DFT results

1. LiNbO3 (P63, no. 173): HSE06 formation energy -2.59 eV per atom; vs measured: LiNbO3 (hexagonal, R3c): formation enthalpy -1365.2 kJ/mol, or -2.8299 eV/atom (298 K)
2. As12Ga4K3MgMn12Na3Te4 (P-3m1, no. 164): r2SCAN formation energy -0.55 eV per atom
3. Be2Ga4O14SiSn2 (P1, no. 1): HSE06 formation energy -2.11 eV per atom
4. CdMgS2 (P3m1, no. 156): r2SCAN+rVV10 formation energy -1.22 eV per atom
5. AlNO2Si (Cc, no. 9): r2SCAN formation energy -2.49 eV per atom
6. BaFe2Nb2O12Pb3 (P42nm, no. 102): r2SCAN formation energy -2.18 eV per atom
7. RbCu3Se2 (C2/m): r2SCAN+rVV10 formation energy -0.51 eV per atom
8. CoNdO9PbSrTi2 (P3c1, no. 158): r2SCAN+rVV10 formation energy -2.89 eV per atom
9. AuSbSr2 (Fm-3m, no. 225): r2SCAN+rVV10 formation energy -1.05 eV per atom
10. AsCdGaS (Pmn21, no. 31): r2SCAN+rVV10 formation energy -0.60 eV per atom
11. Tl2AgAl3Si3O12 (P3): r2SCAN formation energy -2.63 eV per atom
12. Cu2NiTi (I4/mmm, no. 139): r2SCAN formation energy -0.18 eV per atom
13. Ba4In10Sn13 (I-43m, no. 217): r2SCAN formation energy -0.33 eV per atom
14. HfLa2N2O2 (Pbam, no. 55): r2SCAN formation energy -2.61 eV per atom
15. AgGe2P3 (Cmc21, no. 36): HSE06+D3 formation energy 0.01 eV per atom
16. MoO2 (I41/a, no. 88): r2SCAN formation energy -2.11 eV per atom; vs measured: MoO2 (P21/c): formation enthalpy -588.9 kJ/mol, or -2.035 eV/atom (298 K)
17. V4O9 (Pnma): r2SCAN formation energy -2.55 eV per atom
18. Ni3Pt13 (Amm2, no. 38): r2SCAN formation energy -0.06 eV per atom
19. FeAlN2 (P-4m2): r2SCAN formation energy -0.86 eV per atom
20. As3Te4 (R-3m, no. 166): vdW-DF-cx formation energy 0.03 eV per atom
21. V3O7 (R3m): r2SCAN+U formation energy -2.27 eV per atom; vs measured: V3O7 (C2/c): formation enthalpy -2327.9 kJ/mol (298 K)
22. AgCu2PSe4 (Pmn21, no. 31): r2SCAN formation energy -0.19 eV per atom
23. N3NbTa (R-3, no. 148): r2SCAN formation energy -1.12 eV per atom
24. Ag2S2SeSi (Cmc21, no. 36): r2SCAN+rVV10 formation energy -0.39 eV per atom
25. SeSn (R-3m, no. 166): r2SCAN+rVV10 formation energy -0.42 eV per atom; vs measured: SeSn (Pnma): formation enthalpy -89.96 kJ/mol
26. CMo2PrSi2 (P4/mmm, no. 123): r2SCAN formation energy -0.48 eV per atom
27. AsGeTe3 (P21/m, no. 11): r2SCAN+rVV10 formation energy 0.02 eV per atom
28. CsZnInAs2 (P21/c): HSE06+D3 formation energy -0.47 eV per atom
29. HgO6SbSr2 (Fm-3m, no. 225): r2SCAN formation energy -1.82 eV per atom
30. FMo3O11V (Pc, no. 7): r2SCAN formation energy -2.21 eV per atom
31. N2O3 (P212121, no. 19): HSE06+D3 formation energy 0.04 eV per atom
32. As9Os4P3Th (R3, no. 146): r2SCAN formation energy -0.50 eV per atom